Compound	Space group	Case	Method	Remark	Result	experimental value
Br2 Cl1 K3	P-3m1	-	hybrid DFT (HSE06)	without LO-TO splitting	top zone-centre optical mode 162 cm-1	-
Cl6 Ge1 Li2 Pb1	R3	-	DFT (PBEsol)	-	E_form -1.35 eV/atom	-
As1 Bi1 Hf1	P4/nmm	-	TM	-	E_form -0.26 eV/atom	-
Ag1 Li1 Se3 Si1 Te1 Zn1	P1	-	DFT (PBEsol)	-	atomic volume 24.0 Å^3/atom	-
Al2 As1 Ga1 In1 P3	Amm2	-	hybrid DFT (HSE06)	-	atomic volume 22.3 Å^3/atom	-
Al2 Pt1 Ru1	P4/mmm	-	RPA@r2SCAN	doubtful: it includes the strain energy of another functional's geometry	E_form -0.96 eV/atom	-
Cl3 Hg1 Li1	C2/m	-	rVV10	-	hole effective mass (harmonic mean over directions) 1.519 m_e	-
Ba2 Cu1 Zn1	R3m	at 4.5 GPa	DFT (PBEsol)	without LO-TO splitting	top zone-centre optical mode 174 cm-1	-
calcite-type magnesium carbonate	-	-	DFT (r2SCAN)	-	elastic tensor component C33 162.8 GPa; elastic tensor component C44 61.10 GPa; Poisson's ratio from the Hill-averaged bulk and shear moduli 0.245; longitudinal sound speed in the polycrystalline material 8.489 km/s; speed of sound (shear waves, polycrystal) 4.930 km/s; Debye temperature from elastic constants 776.4 K	C33 156 GPa (magnesite), C44 58.4 GPa (Brillouin scattering), Poisson's ratio 0.247 (magnesite), longitudinal speed of sound 8.241 km/s (calcite type, 298 K, Hill average from measured single-crystal stiffnesses, ultrasonic pulse), transverse speed of sound 4.75 km/s (magnesite), Debye temperature 746.8 K (single crystal, 298 K, from elastic constants, Hill average from single-crystal elastic constants, ultrasonic pulse)
LiScPb2O6	R3	+1.6% uniaxial strain along [11-20], other dimensions held	DFT (PBEsol)	doubtful	relative permittivity ε_r (electronic contribution, averaged over directions) 6.364; isotropically averaged refractive index n(λ → ∞) 2.523	-
Na2HfCl2Br4	C2/m	on the lattice of In2HfCl2Br4	DFT (r2SCAN)	-	lowest Γ-point phonon frequency excluding acoustic modes (imaginary reported as negative) -31.89 cm-1; relative permittivity ε_r (electronic contribution, averaged over directions) 2.951; isotropically averaged refractive index n(λ → ∞) 1.718	-
Al6P5As	C222	+2.4% uniaxial strain along [010], other dimensions held	DFT (r2SCAN)	-	strain energy 4.975 meV per atom; longitudinal stress in uniaxial tension (+) or compression (−) 3.176 GPa	-
In1 Li5 O4	P2/m	-	SevenNet-l3i5 (machine-learned potential)	-	lowest Γ-point phonon frequency excluding acoustic modes (imaginary reported as negative) 121.1 cm-1	-
As2 Ga1 In2 Sb1	I-4m2	-	DFT (PBEsol)	-	bulk modulus 53 GPa	-
Sc3In2Al	P4/mmm	-	DFT (PBEsol)	-	lowest Γ-point phonon frequency excluding acoustic modes (imaginary reported as negative) 75.67 cm-1; phonon-limited in-plane resistivity ρ_ab at 300 K 26.30 micro-ohm cm; 300 K lattice-scattering resistivity along c 39.88 micro-ohm cm; electron-phonon coupling constant λ 0.244; mean free path l_e of conduction electrons at 300 K 5.942 nm	-
Au2SbSn	Pm	-	hybrid DFT (HSE06)	-	calculated bandgap energy 0.00 eV	-